Ti5Ge3 (space group P63/mcm), Lu substituting for Ti (15-fold site), 1 in 20 by DFT-HSE06 → DOS near EF (about ±0.4 eV) 0.429 states/eV per atom
Au2Al (space group Fmmm) by DFT-PBEsol → V/N 16 Å³/atom
wolframite-type magnesium tungstate (space group P2/c, No. 13), substitutional Co impurity at the W site, Co doping level: 12.5% by r²SCAN+rVV10 → net spin magnetic moment per cell 3 Bohr magnetons, highest spin magnetic moment among all atomic sites 1.413 Bohr magnetons
TiLaNaO₄ (space group P4/nmm, No. 129), substitutional S impurity at the O site (5-fold site), S doping level: 3.12% by DFT-HSE06 → lattice parameter along the a axis 3.772 Å, cell parameter along the c axis 13.19 Å, mean distance between the dopant and the closest atom 2.663 Å, relative change in volume per atom 1.942 %
PdNb₃, (010) surface slab, thickness ≈ 9 Å, indexed as {110} in the underlying cubic cell by rev-vdW-DF2 → work function 4.7 eV
ordered Hf₂.₅Zr₁.₅N (space group C2/c, No. 15), neutral Hf vacancy (12-fold site), 40-atom simulation cell by DFT-HSE06 → DOS near EF (about ±0.4 eV) 0.676 states/eV per atom
ordered PbS₀.₅Te₀.₅ (space group R3m, No. 160), (112̄0) slab, 6.4 Å thin film by HISS → electron affinity (EA) 3.4 eV
WCrCN (space group P3m1, No. 156) by MACE-MPA-0 (machine-learned potential) → frequency of the lowest Γ-point optical mode (negative values denote imaginary frequencies) 133.4 cm-1
KMgAuSe2 (space group P2/c), neutral Mg interstitial, 30-atom cell, from the pure elements by r²SCAN+D3(BJ) → formation energy 0.3 eV
InPd₂Th₂ (space group P4/mbm, No. 127) by DFT-HSE06 → DOS near EF (about ±0.4 eV) 0.564 states/eV per atom
NiCa₄O₆ (space group R3̄c, No. 167), substitutional Se impurity at the O site, substituted fraction x = 1/24 by DFT-r2SCAN (remark: doubtful: this method may have relaxed the cell to another structure than the given one) → highest spin magnetic moment among all atomic sites 0.777 Bohr magnetons
NiZr₃ (space group Cmcm, No. 63) by SevenNet-0 (machine-learned potential) → frequency of the lowest Γ-point optical mode (negative values denote imaginary frequencies) 60.53 cm-1
rhombohedral CuScO₂, substitutional Rh impurity at the Sc site, substituted fraction x = 1/7 by DFT-HSE06 → lattice parameter along the a axis 3.194 Å, cell parameter along the c axis 17.10 Å, average of the 6 shortest interatomic distances from the doping site 2.070 Å, relative change in volume per atom -1.499 %
GaAl3P2As2 (space group R3m), neutral P-on-Al antisite (next to 3 As and 1 P), 32-atom cell, from the pure elements by PET-MAD-S 1.6 (machine-learned potential) → formation energy 2.7 eV
ScY₄Sb₅ (space group I4/m, No. 87), (100) slab, 14.4 Å thin film by DFT-r2SCAN → work function 4.1 eV
AlRhIrMg (space group F4̄3m, No. 216), neutral Ir antisite on the Rh site, 32-atom supercell, referenced to the pure elements by DFT-r2SCAN → formation energy 0.3 eV
Pb₂SrO₂Cl₂ (space group C2/m, No. 12), isolated sheet, 3L by rVV10 → energy of cleavage 0.4 J m-2
Sc₅SbSe₄ (space group Immm, No. 71) by DFT-PBEsol → θD from elastic constants 343.5 K
ScSb (scandium antimonide) (space group P6₃/mmc, No. 194) by SevenNet-l3i5 (machine-learned potential) → enthalpy of formation -1.0 eV atom⁻¹; vs measured: ScSb (Fm-3m): formation enthalpy = -224 kJ/mol (298 K, direct synthesis calorimetry)
ScKSeTe (space group R3m, No. 160) by DFT-PBEsol → stiffness matrix element C13 22.51 GPa, stiffness matrix element C33 65.80 GPa, stiffness matrix element C44 24.45 GPa, Poisson's ratio νH in the Hill approximation 0.245, longitudinal sound velocity vl (polycrystalline) 4.027 km s⁻¹, vt (polycrystal) 2.341 km s⁻¹
Ga₃Sc₂YN₆ (space group C2/m, No. 12) by DFT-HSE06 → calculated largest energy gap near the Fermi level 2.591 eV, calculated energy gap between occupied and unoccupied states 2.591 eV
ordered GaP₀.₅Sb₀.₅ (space group C2/m, No. 12) by vdW-DF2 → DOS near EF (about ±0.4 eV) 0.413 states/eV per atom
NbTa₂N₃ (space group P6₃/mmc, No. 194), neutral N vacancy (next to 6 Ta), 48-atom simulation cell by DFT-r2SCAN → DOS near EF (about ±0.4 eV) 0.293 states/eV per atom
La₂SeSTe₄ (space group Amm2, No. 38) by HSE06+D3(BJ) → DOS near EF (about ±0.2 eV) 0.140 states/eV per atom